First-principles data

crystal, space group, system, method, remark, atomic volume [Å^3/atom], experiment
Gd2N, R-3m, -, PBEsol+U, -, 21.3, -
La4SnSe3, I4/mmm, +0.8% uniaxial strain along [100], MACE-MPA-0 (machine-learned potential), -, 30.4, -
RbScIn2I6, R3, -, DFT-PBEsol, -, 43.5, -
SnPtO4, P2/m, -, AM05, -, 11.5, -
Ag3VTe4, P-43m, -1% biaxial strain in the (110) plane, HISS, -, 34.1, -
CdHgZn2S4, P-42m, -, PET-OMAD-S (machine-learned potential), -, 21.9, -
Nb2Ru, P4/mmm, -, N12, -, 16.2, -
Ta4Cr, R-3m, -, DFT-PBEsol, -, 16.4, -
Cs2TiSe3, Cmcm, -1% biaxial strain in the (010) plane, DFT-PBEsol, -, 33.2, -
SrC6, R-3m, -, PET-OMat-S (machine-learned potential), -, 11.5, -
In3Al4P4As3, R3m, at 2 GPa, PET-OMat-S (machine-learned potential), -, 23.6, -
InAl3N4, Amm2, -, DFT-PBEsol, -, 11.6, -
Mg2LaZnP3, P6_3/mmc, -, CAM-B3LYP, -, 22.8, -
LuZrTi2P2, I4mm, -1.5% biaxial strain in the (001) plane, MACE-MPA-0 (machine-learned potential), -, 16.9, -
In2Al2N3Sb, Pm, +3% biaxial strain in the (100) plane, r²SCAN-L, -, 17.4, -
NiWO4, P2/c, -3% biaxial strain in the (100) plane, vdW-DF2, not the ground state, 11.1, unstrained NiWO4 (P2/c): volume = 10.65 Å³/atom (diffraction)